First-principles data

When YbFeGe (C2/m) is calculated with HSE06, the computed energy band gap is 0.00 eV. When the (110) facet of Al<sub>2</sub>CO (I-42d) (9.4-Å-thick slab) is calculated with PBEsol, the computed energy band gap is 1.17 eV. We ran HSE06 on Mg<sub>4</sub>SnSe<sub>5</sub> (Imm2) and found that its computed energy band gap is 1.77 eV. When the (110) facet of ZrAgAl (I4mm) (10.7-Å-thick slab) is calculated with r2SCAN, the computed energy band gap is 0.00 eV. We ran HSE06 on a slab cut parallel to the (110) plane of Ti<sub>5</sub>In<sub>4</sub> (≈7 Å thick, In → Pb substitution at the outermost In sites) and found that its computed energy band gap is 0.00 eV. We ran HSE06 on La<sub>3</sub>Ag<sub>3</sub>In (P-1) and found that its computed energy band gap is 0.00 eV. When the (10-10) facet of Sc<sub>3</sub>Rh<sub>2</sub>In<sub>3</sub> (P-62m) (6.4-Å-thick slab) is calculated with PBEsol, the computed energy band gap is 0.00 eV. We ran r2SCAN on the (110) surface of L10 FeNi (P4/mmm) (8.7 Å film) and found that its computed energy band gap is 0.00 eV. We ran HSE12s on a slab cut parallel to the (010) plane of La<sub>5</sub>FeAg<sub>2</sub> (≈12-Å-thick layer with the outermost La substituted by Y, indices in the ordered crystal's lattice basis) and found that its computed energy band gap is 0.00 eV. When the (100) facet of BaPd<sub>2</sub>Ag<sub>4</sub> (I4/mmm) (7.0-Å-thick slab) is calculated with HSE06, the computed energy band gap is 0.00 eV. We ran r2SCAN on the (101̄0) surface of AuPd₂Te₆ (P3̄1m) (d_slab = 12.3 Å) and found that its computed energy band gap is 0.00 eV. When Zr3PAs (Cmcm) is calculated with r2SCAN, the computed energy band gap is 0.00 eV. We ran HSE06 on a slab cut parallel to the (110) plane of Sc<sub>4</sub>RhGa<sub>3</sub> (≈9 Å thick, Ga → Sn substitution at the outermost Ga sites) and found that its computed energy band gap is 0.00 eV. When Ag<sub>2</sub>SnTiS<sub>4</sub> (Pmn2<sub>1</sub>) is calculated with r2SCAN+D3(BJ), the computed energy band gap is 1.40 eV. When HfTiPd2Ge4 (P4mm) is calculated with HSE06, the computed energy band gap is 0.00 eV. When the (110) facet of MgHf<sub>3</sub>Pt<sub>2</sub> (Pmc2<sub>1</sub>) (7.8-Å-thick slab) is calculated with MS1, the computed energy band gap is 0.00 eV. When PtNi<sub>2</sub>Sn<sub>4</sub> (R-3m) is calculated with HSE06, the computed energy band gap is 0.00 eV. We ran PBEsol on the (110) facet of Zr<sub>4</sub>CoPd (P4/mcc) (9.1-Å-thick slab) and found that its computed energy band gap is 0.00 eV. We ran HSE06 on the (010) facet of Mg<sub>2</sub>Y<sub>3</sub>Au<sub>3</sub>Zn (Amm2) (13.0-Å-thick slab) and found that its computed energy band gap is 0.00 eV. When the (11-20) facet of Ca<sub>2</sub>TeCl<sub>2</sub> (P-3m1) (9.0-Å-thick slab) is calculated with HSE03, the computed energy band gap is 3.20 eV. We ran HISS on an isolated sheet of InGa<sub>5</sub>Te<sub>4</sub>S<sub>2</sub> (Cm) (3 monolayers) and found that its computed energy band gap is 1.96 eV. When CaZnOS (P6<sub>3</sub>mc) is calculated with HSE06, the computed energy band gap is 3.96 eV. Experimentally, it has a band gap of 3.7 eV (experimental value quoted from Sambrook et al. 2007). When the (110) facet of ReGaSi (P4/nmm) (11.2-Å-thick slab) is calculated with HSEsol, the computed energy band gap is 0.00 eV. We ran r2SCAN+SOC on HfTiMnRh (P4mm) and found that its computed energy band gap is 0.00 eV.